compound	space group	case	functional	computed band gap [eV]	measured
Hf3Ru3BiAs2	P3	+1.5% biaxial strain in the (0001) plane	DFT-PBEsol	0.00	-
monoclinic HfZr2TiO8	Pm, #6	[100] axis strained uniaxially by +1.2%	PBE+U	3.60	-
rocksalt LaAs	Fm-3m, #225	-	revPBE	0.00	-
tetragonal Ge2SSe	P4/nmm, #129	-	optB86b-vdW	0.59	Ge2SSe (alloy, Pnma): band gap 1.28 eV (optical absorption)
rhombohedral GeScSbS4	R3m, #160	-	DFT-HSE06	0.72	-
Pb2Sn2Se3S	I4/mmm	at 2 GPa	DFT-HSE06	0.00	-
trigonal Ge2Si5C5	P3m1, #156	-	rev-vdW-DF2	0.00	-
orthorhombic AlBN2	Pmmn, #59	-	DFT (LDA)	3.28	-
Y2O3	C2/m	at 2 GPa	HSE06@PBE	5.99	Y2O3 (bixbyite, Ia-3) at ambient pressure: band gap 5.5 eV
orthorhombic InB7N8	Amm2, #38	external pressure of 2 GPa	HSE06@PBE	1.53	-
trigonal HfSSe	P3m1, #156	-	GW (G0W0 from PBE)	1.27	-
FeCoO4	-	sheet	rSCAN	0.00	-
Ba4Zr2SnPbO12	I4/mmm	+3.38% shear strain between [110] and [001]	HSEsol	2.63	-
monoclinic Si6Ge5Sn	Cm, #8	sheared by +1.5% between the [010] and [100] axes	DFT-PBE	0.23	-
cubic Laves phase MgZn2	-	ε_biax = -3% in the (001) plane, all other strains zero	DFT-r2SCAN	0.00	unstrained MgZn2 (phase not stated): band gap 0 eV (metallic, no gap)
rhombohedral SrGaSb	R3, #146	fixed SrSiSb cell	DFT-HSE06	0.00	-
Li2TaNbN4	C2/m	-	HSE06@PBE	2.05	-
tetragonal CrFePtNi	P4mm, #99	-	LAK	0.00	-
WMoS6	-	sheet	HSEsol	0.00	-
NiAs-type MgTe	P63/mmc, #194	-	HSE06@PBE	1.49	MgTe (zincblende, F-43m): band gap 3.4 eV (direct, low temperature)
Au3Cd3AlAs	Pmm2	-	DFT-PBEsol	0.00	-
hexagonal HfC	P63mc, #186	-	DFT-PBEsol	0.76	-
trigonal Hg2SeTe	P3m1, #156	fixed Cd2SeTe cell	DFT-HSE06	0.00	-
cubic Au2Pb	Fd-3m, #227	ε_biax = +1% in the (001) plane	DFT-PBEsol	0.00	unstrained Au2Pb (Fd-3m): band gap 0 eV (a metal, no gap)
monoclinic Mg2CdZn5O8	Cm, #8	ε_biax = +1% in the (001) plane, all other strains zero	DFT (LDA)	0.98	-
K6NCl3	Fm-3m	-	r²SCANh	0.54	-
orthorhombic Au2AgSn	Amm2, #38	-	DFT-r2SCAN	0.00	-
zincblende AlP	-	[110] axis strained uniaxially by +1.6%	DFT-r2SCAN	1.82	unstrained AlP (zincblende, F-43m): band gap 2.43 eV (300 K, indirect)
orthorhombic Mg2ZnHgSTe3	Pmm2, #25	ε_biax = +1% in the (001) plane	DFT (LDA)	0.62	-
orthorhombic Ga3Al3P4As2	Pmm2, #25	+2% uniaxial deformation along [010], cell otherwise fixed	PBEsol+D3(BJ)	1.14	-
AlTiNbO6	P42nm	+3% uniaxial strain along [110]	DFT-PBE	2.02	-
tetragonal AlGa2P3	I-4m2, #119	-	HSE06@PBE	2.27	-